DFT results

Calculations on Bi1 S2 Te1 (space group R3m) (spin polarization neglected) with r2SCAN+rVV10 yield an E_f of -0.23 eV/atom.
Calculations on V2AgAl (space group P4/nmm) with DFT-r2SCAN yield a maximum local magnetic moment of 1.92 μB, a magnetization of 0.00 T, an abs((N_↑ − N_↓)/(N_↑ + N_↓)) at EF of 0.00 % and an energy gain of the FM state over the most stable alternative spin configuration of -259 meV per magnetic atom.
Calculations on Bi1 Ga3 O6 (space group P21/c) with r2SCAN+rVV10 yield a magnetic moment of 0.00 μB per atom.
Calculations on Ba1 F8 W1 (space group Pmma) with DFT-r2SCAN yield a mass per unit volume of 5.96 g/cm3, an energy above the lowest-energy combination of other phases of -15 meV per atom and an atomization energy per atom of 5.00 eV/atom.
With r2SCAN+rVV10, we obtain for Rb1 Te2 Ti1 (space group R-3m) (remark: the magnetic order is undecided) a magnetic moment of 0.25 μB per atom.
Calculations on Al7 C1 (space group R-3m) with DFT-r2SCAN yield an E_f of 0.07 eV/atom.
With r2SCAN+DMFT at 600 K, paramagnetic, we obtain for Ba2 Mo1 O6 Tc1 (space group Fm-3m) (double counting: following, bands: r2scan, kelvin: 600) a charge gap of the paramagnetic DMFT solution of 0.0 eV, a long-time local moment from DMFT of 1.70 μB and an instantaneous local moment from dynamical mean-field theory of 2.31 μB.
Calculations on delafossite LaCuO2 (space group R-3m) with r2SCAN+U+rVV10 yield an E_f of -2.54 eV/atom.
Calculations on Mo1 O4 Ta1 (space group Cmmm) with DFT-HSE06 yield a calculated Eg^dir of 1.33 eV.
With DFT-r2SCAN, we obtain for Co2 O6 Ta1 (space group P-31m) a magnetic moment of 0.11 μB per atom.
With DFT-r2SCAN, we obtain for the Al6 Mo1 Ti1 (111) surface (space group P4/mmm) a surface energy σ of 1.73 J/m2.
With LAK, we obtain for ordered SrMg1.5Zn0.5P2 (space group Pm) an E_f of -1.05 eV/atom.
With PBEsol+DMFT at 600 K with a fixed double counting, we obtain for Co1 Cr1 P1 (space group Pnma) (double counting: fixed, kelvin: 600) a spectral weight on magnetic ions normalised to the total at the poorer edge of the DMFT energy gap, assigned 0 if there is no gap or a broad band sets it of 0.00 %.
Calculations on W2Ge (space group I4/mmm) with DFT-r2SCAN yield a magnetic moment of 0.00 μB per atom.
Calculations on Ge1 Sb2 Ti5 (space group I4/mcm) with DFT-r2SCAN yield an E_f of -0.66 eV/atom.
With DFT-r2SCAN, we obtain for C2 Mo1 Tc1 (space group R-3m) a magnetic moment of 0.00 μB per atom.
With DFT-r2SCAN, we obtain for In1 Ir1 O1 (space group P21/c) a mass per unit volume of 12.39 g/cm3, an energy above the lowest-energy combination of other phases of 95 meV per atom, an atomization energy per atom of 5.10 eV/atom and a N(EF) of 0.29 per eV per atom.
With DFT-r2SCAN, we obtain for NaWSi2 (space group P4/nmm) an E_f of -0.20 eV/atom.
Calculations on Br2 Cd1 Cl3 (space group P-1) with r2SCAN+rVV10 yield a cell volume per atom of 27.5 Å3/atom.
Calculations on double perovskite Ca2MnWO6 with r2SCAN+U yield a cell volume per atom of 12.0 Å3/atom.
With DFT-r2SCAN, we obtain for Fe8 Sc2 Ta1 W1 (space group P3m1) an E_f of -0.03 eV/atom.
With DFT-r2SCAN, we obtain for ZnW2O5 (space group Pbca) a cell volume per atom of 11.2 Å3/atom.
With DFT-r2SCAN, we obtain for Al1 B1 O4 V1 (space group Imma) an E_f of -2.54 eV/atom.
With AFQMC on cohesion (with the RPA's size correction), we obtain for B1 Cu1 S1 Se1 (space group Cc) an auxiliary-field QMC cohesive energy E_coh of 4.19 eV/atom and a relative correlation contribution to the cohesive energy of 45 %.
Calculations on Mg2 Mn1 O6 Sn1 (space group P63/mcm) with r2SCAN+U+rVV10 yield a magnetic moment of 0.00 μB per atom.
With DFT-r2SCAN, we obtain for Cr6Ru (space group Cmmm) a cell volume per atom of 13.1 Å3/atom.
With r2SCAN+rVV10, we obtain for Mn2 S3 V1 (space group Immm) a cell volume per atom of 16.6 Å3/atom.
Calculations on F4 Ge1 (space group I-43m) with DFT-r2SCAN yield a cell volume per atom of 15.7 Å3/atom. In experiments on it, the volume is 16.50 Å³/atom (diffraction).
Calculations on Co2VO6 (space group P-31m) with DFT-r2SCAN yield a mass per unit volume of 5.63 g/cm3, an energy above the lowest-energy combination of other phases of 82 meV per atom, an atomization energy per atom of 5.09 eV/atom and a N(EF) of 0.56 per eV per atom.
Calculations on In2 N5 Ti4 (space group R-3m) with DFT-r2SCAN yield a magnetic moment of 0.00 μB per atom.
Calculations on Cr1 O7 Sc1 Ta1 (space group P1) with r2SCAN+rVV10 yield a cell volume per atom of 15.3 Å3/atom.
Calculations on Al1 B2 W2 (space group Cmmm) with DFT-PBEsol yield a magnetic moment of 0.00 μB per atom.